CrB-type CaSi in Cmcm, at 4 GPa by PBEsol => a-axis lattice constant 4.374 angstrom, unit-cell edge length b 10.43 angstrom, c-axis length 3.801 angstrom, theoretical density 2.610 g/cm3, mean distance to the closest neighbouring atom 2.693 angstrom, min. Si–1NN distance 2.396 angstrom [experiment: CaSi (Cmcm): a = 4.59, b = 10.795, c = 3.91 Å (diffraction, on the paper's own axes); CaSi (Cmcm) at ambient pressure: density 2.39 g/cm³]
CdZn5S3Se3 in Cm, -1.5% biaxial strain in the (100) plane by LDA => a-axis lattice constant 19.54 angstrom, unit-cell edge length b 3.823 angstrom, c-axis length 6.654 angstrom, theoretical density 5.196 g/cm3, mean distance to the closest neighbouring atom 2.346 angstrom, min. Se–1NN distance 2.373 angstrom
cubic LaAlO3, biaxial ε∥ = +2.4%, (111) plane by PBEsol => a-axis lattice constant 3.818 angstrom, theoretical density 6.386 g/cm3, mean distance to the closest neighbouring atom 2.061 angstrom, min. O–1NN distance 1.909 angstrom, distance from oxygen to the furthest atom in its first coordination sphere 1.909 angstrom, strain component in the direction normal to (111) -1.099 % [experiment: unstrained LaAlO3 (cubic, Pm-3m): a = 3.792 Å (cubic cell); unstrained LaAlO3 (pseudocubic perovskite, R-3c): density 6.51 g/cm³ (single crystal, 298 K)]
Li2TaNbO6 in C2, +0.5% uniaxial strain parallel to [010] by PBE => a-axis lattice constant 5.090 angstrom, unit-cell edge length b 9.771 angstrom, c-axis length 5.145 angstrom, theoretical density 5.060 g/cm3, mean distance to the closest neighbouring atom 1.983 angstrom, min. Li–1NN distance 2.049 angstrom
beta-GaAlO3 in C2/m, biaxial ε∥ = +3.6%, (010) plane by PBE => a-axis lattice constant 12.71 angstrom, unit-cell edge length b 2.974 angstrom, c-axis length 5.968 angstrom, theoretical density 4.378 g/cm3, mean distance to the closest neighbouring atom 1.843 angstrom, min. Al–1NN distance 1.780 angstrom
WMoSe2Te2 in P3m1 by rev-vdW-DF2 => a-axis lattice constant 3.418 angstrom, c-axis length 27.13 angstrom, theoretical density 8.381 g/cm3, mean distance to the closest neighbouring atom 2.613 angstrom
CoGe2 in Cmce, P = 2 GPa by PBEsol => a-axis lattice constant 10.73 angstrom, unit-cell edge length b 5.573 angstrom, c-axis length 5.574 angstrom, theoretical density 8.137 g/cm3, mean distance to the closest neighbouring atom 2.433 angstrom, min. Ge–1NN distance 2.428 angstrom [experiment: CoGe2 (face-centered orthorhombic) at ambient pressure: density 7.5 g/cm³]
clinopyroxene MgGeO3 in C2/c, +3% uniaxial strain along [001] by PBE => a-axis lattice constant 9.693 angstrom, unit-cell edge length b 8.973 angstrom, c-axis length 5.384 angstrom, theoretical density 4.197 g/cm3, mean distance to the closest neighbouring atom 1.826 angstrom, min. O–1NN distance 1.731 angstrom [experiment: MgGeO3 (high clinopyroxene, C2/c): a = 9.59, b = 8.923, c = 5.155 Å (40 K, X-ray powder diffraction, on the paper's own axes); unstrained MgGeO3 (ilmenite, R-3): density 4.97 g/cm³]
GdZnPO in R-3m, -0.5% uniaxial strain parallel to [1-100] by PBEsol => a-axis lattice constant 3.868 angstrom, c-axis length 30.21 angstrom, theoretical density 6.840 g/cm3, mean distance to the closest neighbouring atom 2.319 angstrom, min. P–1NN distance 2.358 angstrom, distance from phosphorus to the furthest atom in its first coordination sphere 2.520 angstrom [experiment: unstrained GdZnPO (R-3m): a = 3.918, c = 30.531 Å (single crystal, 300 K, single-crystal X-ray diffraction)]
wurtzite BN, +3% uniaxial strain parallel to [11-20] by PBEsol => a-axis lattice constant 2.552 angstrom, c-axis length 4.197 angstrom, theoretical density 3.425 g/cm3, mean distance to the closest neighbouring atom 1.558 angstrom, min. B–1NN distance 1.558 angstrom, distance from boron to the furthest atom in its first coordination sphere 1.586 angstrom [experiment: unstrained BN (wurtzite, P63mc): a = 2.55 Å (300 K), density 3.48 g/cm³ (300 K)]
SrCdSnH2 in P3m1 by PBEsol => a-axis lattice constant 4.751 angstrom, c-axis length 4.707 angstrom, theoretical density 5.790 g/cm3, mean distance to the closest neighbouring atom 2.041 angstrom
α-SnO, biaxial ε∥ = +3%, (001) plane by rev-vdW-DF2 => a-axis lattice constant 3.961 angstrom, c-axis length 4.722 angstrom, theoretical density 6.039 g/cm3, mean distance to the closest neighbouring atom 2.275 angstrom, min. Sn–1NN distance 2.275 angstrom, distance from tin to the furthest atom in its first coordination sphere 2.275 angstrom [experiment: unstrained SnO (P4/nmm): density 6.3 g/cm³; unstrained SnO (litharge type (B10), P4/nmm): a = 3.796 Å]
HfZrO4 in P-4m2, +2.4% uniaxial strain along [001] by PBEsol => a-axis lattice constant 3.560 angstrom, c-axis length 5.278 angstrom, theoretical density 8.283 g/cm3, mean distance to the closest neighbouring atom 2.058 angstrom, min. O–1NN distance 2.052 angstrom, distance from oxygen to the furthest atom in its first coordination sphere 2.064 angstrom
TiNbGe4 in F222, P = 20 GPa by r2SCAN => a-axis lattice constant 4.819 angstrom, unit-cell edge length b 8.273 angstrom, c-axis length 8.587 angstrom, theoretical density 8.368 g/cm3, mean distance to the closest neighbouring atom 2.547 angstrom, min. Ti–1NN distance 2.561 angstrom
Sn4GeS5Se5 in P3m1, biaxial ε∥ = -3%, (0001) plane by PBE+D3(BJ) => a-axis lattice constant 3.594 angstrom, c-axis length 30.17 angstrom, theoretical density 5.426 g/cm3, mean distance to the closest neighbouring atom 2.585 angstrom, min. S–1NN distance 2.478 angstrom, distance from sulfur to the furthest atom in its first coordination sphere 2.568 angstrom
CoAl4 in I4/m by PBEsol => a-axis lattice constant 6.069 angstrom, c-axis length 3.771 angstrom, theoretical density 3.990 g/cm3, mean distance to the closest neighbouring atom 2.642 angstrom, min. Al–1NN distance 2.633 angstrom, distance from aluminum to the furthest atom in its first coordination sphere 2.799 angstrom
CuAu-ordered GaAlN2, -1% uniaxial strain parallel to [001] by PBEsol => a-axis lattice constant 3.153 angstrom, c-axis length 4.380 angstrom, theoretical density 4.755 g/cm3, mean distance to the closest neighbouring atom 1.907 angstrom, min. N–1NN distance 1.893 angstrom, distance from nitrogen to the furthest atom in its first coordination sphere 1.947 angstrom
SnS, ultrathin sheet by PBE => a-axis lattice constant 4.075 angstrom, unit-cell edge length b 4.312 angstrom, mean distance to the closest neighbouring atom 2.591 angstrom, vertical height h between the lowest and highest atoms 2.853 angstrom
SnGe7 in R3, +1.2% biaxial strain in the (0001) plane by PBE => a-axis lattice constant 10.40 angstrom, c-axis length 6.027 angstrom, theoretical density 5.534 g/cm3, mean distance to the closest neighbouring atom 2.535 angstrom, min. Ge–1NN distance 2.491 angstrom, distance from germanium to the furthest atom in its first coordination sphere 2.751 angstrom
LaNiAs in P63/mmc by PBE => a-axis lattice constant 4.186 angstrom, c-axis length 16.34 angstrom [experiment: a = 4.162, c = 16.361 Å (X-ray diffraction)]
NaAgCl2 in P4/mmm by PBEsol => a-axis lattice constant 3.893 angstrom, c-axis length 5.489 angstrom, theoretical density 4.027 g/cm3, mean distance to the closest neighbouring atom 2.745 angstrom
perovskite CsCdF3, biaxial ε∥ = +1%, (111) plane by PBE => a-axis lattice constant 4.575 angstrom, theoretical density 5.245 g/cm3, mean distance to the closest neighbouring atom 2.473 angstrom, min. Cd–1NN distance 2.287 angstrom, distance from cadmium to the furthest atom in its first coordination sphere 2.287 angstrom, strain component in the direction normal to (111) -0.969 % [experiment: unstrained CsCdF3 (Pm-3m): a = 4.47 Å; unstrained CsCdF3 (perovskite (cubic), Pm-3m): density 5.639 g/cm³ (298 K, X-ray)]
LaPbAlNbO6 in F-43m, P = 10 GPa by PBE => a-axis lattice constant 7.768 angstrom, theoretical density 7.964 g/cm3, mean distance to the closest neighbouring atom 2.065 angstrom, min. La–1NN distance 2.747 angstrom, distance from lanthanum to the furthest atom in its first coordination sphere 2.747 angstrom, relative change in volume ΔV/V0 -4.933 %
BiCrO3 in R32, -3% uniaxial strain parallel to [0001] by PBEsol => a-axis lattice constant 5.661 angstrom, c-axis length 13.51 angstrom, theoretical density 8.211 g/cm3, mean distance to the closest neighbouring atom 2.062 angstrom, min. Bi–1NN distance 2.270 angstrom, distance from bismuth to the furthest atom in its first coordination sphere 2.468 angstrom [experiment: unstrained BiCrO3 (perovskite, C2/c): density 8.715 g/cm³ (from unit-cell volume)]
Ga2Al4PAs5 in P3m1 by PBEsol => a-axis lattice constant 3.978 angstrom, c-axis length 19.64 angstrom, theoretical density 4.029 g/cm3, mean distance to the closest neighbouring atom 2.432 angstrom
Sr2FeAlO5 in Ima2 by PBE+U => a-axis lattice constant 15.09 angstrom, unit-cell edge length b 5.793 angstrom, c-axis length 5.562 angstrom
RuAl2 in I4/mmm, P = 4 GPa by PBE => a-axis lattice constant 3.127 angstrom, c-axis length 8.402 angstrom, theoretical density 6.268 g/cm3, mean distance to the closest neighbouring atom 2.587 angstrom, min. Al–1NN distance 2.587 angstrom, distance from aluminum to the furthest atom in its first coordination sphere 3.127 angstrom [experiment: RuAl2 (Fddd) at ambient pressure: density 6.206 g/cm³ (X-ray)]
Sc2Ni2Sn in P4/mbm, -1.5% uniaxial strain parallel to [001] by PBE => a-axis lattice constant 7.153 angstrom, c-axis length 3.352 angstrom, theoretical density 6.313 g/cm3, mean distance to the closest neighbouring atom 2.635 angstrom, min. Sc–1NN distance 2.680 angstrom, distance from scandium to the furthest atom in its first coordination sphere 2.706 angstrom [experiment: unstrained Sc2Ni2Sn (P4/mbm): a = 7.093, c = 3.38 Å (diffraction)]
Al3Ga3N4P2 in Amm2 by PBE+D3(BJ) => a-axis lattice constant 4.210 angstrom, unit-cell edge length b 3.427 angstrom, c-axis length 23.25 angstrom, theoretical density 4.039 g/cm3, mean distance to the closest neighbouring atom 2.011 angstrom
NbWTe4 in P-6m2, +3% uniaxial strain parallel to [1-100] by rev-vdW-DF2 => a-axis lattice constant 3.676 angstrom, c-axis length 13.79 angstrom, theoretical density 8.256 g/cm3, mean distance to the closest neighbouring atom 2.770 angstrom, min. Te–1NN distance 2.748 angstrom, distance from tellurium to the furthest atom in its first coordination sphere 2.814 angstrom
InAlAsSb in Pmm2, biaxial ε∥ = +3%, (100) plane by PBE => a-axis lattice constant 4.283 angstrom, unit-cell edge length b 4.508 angstrom, c-axis length 12.69 angstrom, theoretical density 4.590 g/cm3, mean distance to the closest neighbouring atom 2.672 angstrom, min. As–1NN distance 2.549 angstrom
Ga4N2PAs in P3m1, +2.25% uniaxial strain along [0001] by PBE => a-axis lattice constant 3.579 angstrom, c-axis length 12.19 angstrom, theoretical density 5.071 g/cm3, mean distance to the closest neighbouring atom 2.144 angstrom, min. N–1NN distance 1.996 angstrom, distance from nitrogen to the furthest atom in its first coordination sphere 2.142 angstrom